Calculated properties

crystal	symmetry	system	theory	result	experimental value
VNbWRu3	P4mm	+1.6% biaxial strain in the (001) plane	r²SCAN	lattice constant a 2.964 Å; lattice constant c 10.21 Å; density 11.68 g/cm³; mean distance to the nearest neighbour 2.622 Å; shortest distance from Ru to its first shell of neighbours 2.506 Å; strain normal to the (001) plane -1.584 %	-
beta-Ge₃N₄	-	-	HSE	lattice constant a 8.026 Å; lattice constant c 3.074 Å; density 5.304 g/cm³; mean distance to the nearest neighbour 1.830 Å; shortest distance from Ge to its first shell of neighbours 1.828 Å; longest distance from Ge to its first shell of neighbours 1.840 Å	a = 8.038, c = 3.074 Å (β); Ge3N4 (phase not stated): density = 5.25 g/cm³ (300 K)
PtSnTiTe₆	#8	ε_biax = -2.4% in the (010) plane	r2SCAN+rVV10	lattice constant a 14.73 Å; lattice constant b 4.043 Å; lattice constant c 8.873 Å; density 7.379 g/cm³; mean distance to the nearest neighbour 2.744 Å; shortest distance from Sn to its first shell of neighbours 2.868 Å	-
Sc4InGaN2	P-6m2	-	GGA-PBEsol	lattice constant a 3.213 Å; lattice constant c 14.37 Å; density 5.072 g/cm³; mean distance to the nearest neighbour 2.412 Å	-
Ag₂Te₃	#71	-	r²SCAN	lattice constant a 3.265 Å; lattice constant b 8.787 Å; lattice constant c 10.05 Å; density 6.894 g/cm³; mean distance to the nearest neighbour 2.799 Å	-
MnBa₂B₂O₆	#12	FM spin arrangement	r²SCAN	lattice constant a 9.505 Å; lattice constant b 5.354 Å; lattice constant c 6.363 Å; density 5.214 g/cm³; mean distance to the nearest neighbour 1.705 Å; β of the conventional cell 118.4 °	-
C8H6N2S6	P21/c	at 2 GPa	HSE06+D3	lattice constant a 3.828 Å; lattice constant b 9.710 Å; lattice constant c 14.60 Å; density 1.983 g/cm³; mean distance to the nearest neighbour 1.345 Å; shortest distance from C to its first shell of neighbours 1.084 Å	C8H6N2S6 (P21/c): a = 4.046, b = 9.986, c = 14.858 Å (single crystal, 150 K, single-crystal X-ray diffraction, on the paper's own axes)
C₉H₉ClN₂O₂	#2	ε_biax = +0.8% in the (001) plane	r2SCAN+D3(BJ)	lattice constant a 7.007 Å; lattice constant b 7.338 Å; lattice constant c 9.268 Å; density 1.583 g/cm³; mean distance to the nearest neighbour 1.197 Å; shortest distance from Cl to its first shell of neighbours 1.747 Å	C9H9ClN2O2 (P-1): a = 7.162, b = 7.417, c = 9.469 Å (298 K, X-ray diffraction, on the paper's own axes)
Cu3Au-type Ir₃Hf	-	under 2 GPa	r²SCAN	lattice constant a 3.933 Å; density 20.61 g/cm³; mean distance to the nearest neighbour 2.781 Å; mean distance from the Hf site to its 12 nearest neighbours 2.781 Å	Ir3Hf (Pm-3m) at ambient pressure: a = 3.926 Å (diffraction)
Ni₂CoTi	#123	ε_biax = +2% in the (001) plane	GGA-PBEsol	lattice constant a 3.572 Å; lattice constant c 3.561 Å; density 8.191 g/cm³; mean distance to the nearest neighbour 2.522 Å; shortest distance from Ti to its first shell of neighbours 2.522 Å; longest distance from Ti to its first shell of neighbours 2.526 Å	-
Ba2MgS2Br2	I4/mmm	+3.6% biaxial strain in the (001) plane	HSE	lattice constant a 5.141 Å; lattice constant c 16.29 Å; density 4.033 g/cm³; mean distance to the nearest neighbour 2.853 Å; shortest distance from Mg to its first shell of neighbours 2.570 Å; longest distance from Mg to its first shell of neighbours 2.570 Å	-
SbCl₅	#194	under 1 GPa	HSE06+D3	lattice constant a 7.279 Å; lattice constant c 7.795 Å; density 2.776 g/cm³; mean distance to the nearest neighbour 2.306 Å; shortest distance from Sb to its first shell of neighbours 2.290 Å; longest distance from Sb to its first shell of neighbours 2.339 Å	SbCl5 (P63/mmc) at ambient pressure: a = 7.414, c = 7.94 Å
Bi₅Ir₂O₁₂	#12	-	r²SCAN	lattice constant a 12.69 Å; lattice constant b 6.160 Å; lattice constant c 7.364 Å; density 9.767 g/cm³; mean distance to the nearest neighbour 2.172 Å; β of the conventional cell 106.7 °	-
Cd3Zn5S6Te2	P3m1	-	r²SCAN	lattice constant a 4.069 Å; lattice constant c 26.68 Å; density 4.827 g/cm³; mean distance to the nearest neighbour 2.420 Å	-
FeRu₂V₅	#139	ε_[001] = +2%, uniaxial	r²SCAN	lattice constant a 4.135 Å; lattice constant c 12.06 Å; density 8.254 g/cm³; mean distance to the nearest neighbour 2.536 Å; shortest distance from V to its first shell of neighbours 2.519 Å; longest distance from V to its first shell of neighbours 3.155 Å	-
YInS₂	#67	-	r²SCAN	lattice constant a 6.979 Å; lattice constant b 14.89 Å; lattice constant c 3.504 Å; density 4.886 g/cm³; mean distance to the nearest neighbour 2.914 Å	-
Bi₂S₃	#159	ε_biax = -1.6% in the (0001) plane	HSE	lattice constant a 9.162 Å; lattice constant c 7.150 Å; density 6.571 g/cm³; mean distance to the nearest neighbour 2.552 Å; shortest distance from S to its first shell of neighbours 2.526 Å; longest distance from S to its first shell of neighbours 2.876 Å	unstrained Bi2S3 (orthorhombic, Pnma): density = 6.81 g/cm³
AlGa₅As₄Sb₂	#156	ε_biax = +2.4% in the (0001) plane	r²SCAN	lattice constant a 4.206 Å; lattice constant c 20.19 Å; density 4.933 g/cm³; mean distance to the nearest neighbour 2.508 Å; shortest distance from Al to its first shell of neighbours 2.537 Å; longest distance from Al to its first shell of neighbours 2.681 Å	-
ZnHg₅S₄TeSe	#6	-	r²SCAN	lattice constant a 6.016 Å; lattice constant b 4.211 Å; lattice constant c 12.77 Å; density 7.206 g/cm³; mean distance to the nearest neighbour 2.537 Å; β of the conventional cell 90.27 °	-
BiSnAg₈Ba₄As₆	#121	-	r²SCAN	lattice constant a 6.538 Å; lattice constant c 22.93 Å; density 7.417 g/cm³; mean distance to the nearest neighbour 2.850 Å	-
NiCo₂Fe₅	#160	-	r²SCAN	lattice constant a 4.013 Å; lattice constant c 19.71 Å; density 8.259 g/cm³; mean distance to the nearest neighbour 2.439 Å; shortest distance from Ni to its first shell of neighbours 2.463 Å; longest distance from Ni to its first shell of neighbours 2.497 Å	-
Mo₃TaSe₈	#187	ε_biax = -0.8% in the (0001) plane	r2SCAN+D3(BJ)	lattice constant a 3.316 Å; lattice constant c 25.98 Å; density 7.388 g/cm³; mean distance to the nearest neighbour 2.537 Å; shortest distance from Ta to its first shell of neighbours 2.563 Å; longest distance from Ta to its first shell of neighbours 2.563 Å	-
Nb₃Se₂	#139	-	r2SCAN+D3(BJ)	lattice constant a 3.393 Å; lattice constant c 16.67 Å; density 7.555 g/cm³; mean distance to the nearest neighbour 2.697 Å; shortest distance from Se to its first shell of neighbours 2.679 Å; longest distance from Se to its first shell of neighbours 2.768 Å	-
Hg₂Pb₃S₄Se	#160	-	GGA-PBEsol	lattice constant a 4.088 Å; lattice constant c 49.58 Å; density 8.539 g/cm³; mean distance to the nearest neighbour 2.861 Å	-
In₃CuAg₄	#10	-	GGA-PBEsol	lattice constant a 4.855 Å; lattice constant b 3.190 Å; lattice constant c 9.404 Å; density 9.602 g/cm³; mean distance to the nearest neighbour 2.782 Å; β of the conventional cell 94.75 °	-
LuY₃La₂O₉	#156	-	HSE	lattice constant a 3.731 Å; lattice constant c 17.80 Å; density 6.681 g/cm³; mean distance to the nearest neighbour 2.311 Å	-
Sn₂MgO₃	#12	-	HSE06+D3	lattice constant a 9.816 Å; lattice constant b 5.386 Å; lattice constant c 8.170 Å; density 5.113 g/cm³; mean distance to the nearest neighbour 2.062 Å; β of the conventional cell 111.4 °	-
Al₃B₃P₄As₂	#156	-	r²SCAN	lattice constant a 3.585 Å; lattice constant c 18.04 Å; density 3.201 g/cm³; mean distance to the nearest neighbour 2.125 Å	-
MnCoPt2Ni2	P2/m	-	GGA-PBEsol	lattice constant a 4.409 Å; lattice constant b 2.667 Å; lattice constant c 6.348 Å; density 13.83 g/cm³; mean distance to the nearest neighbour 2.551 Å; β of the conventional cell 92.06 °	-
CuBaTeO₆	#149	-	r²SCAN	lattice constant a 5.140 Å; lattice constant c 5.784 Å; density 5.327 g/cm³; mean distance to the nearest neighbour 2.010 Å	-
ordered Mg₀.₂₅Cd₀.₂₅Zn₀.₅S	#121	ε_biax = +1.5% in the (001) plane	HSE	lattice constant a 5.659 Å; lattice constant c 11.07 Å; density 3.708 g/cm³; mean distance to the nearest neighbour 2.406 Å; shortest distance from S to its first shell of neighbours 2.378 Å; longest distance from S to its first shell of neighbours 2.539 Å	-
rhombohedral CuLaO₃	-	ε_[112̄0] = +2%, uniaxial	r²SCAN	lattice constant a 5.459 Å; lattice constant c 13.19 Å; density 7.207 g/cm³; mean distance to the nearest neighbour 2.051 Å; shortest distance from La to its first shell of neighbours 2.454 Å; longest distance from La to its first shell of neighbours 2.878 Å	unstrained CuLaO3 (R-3c): a = 5.499, c = 13.217 Å (diffraction)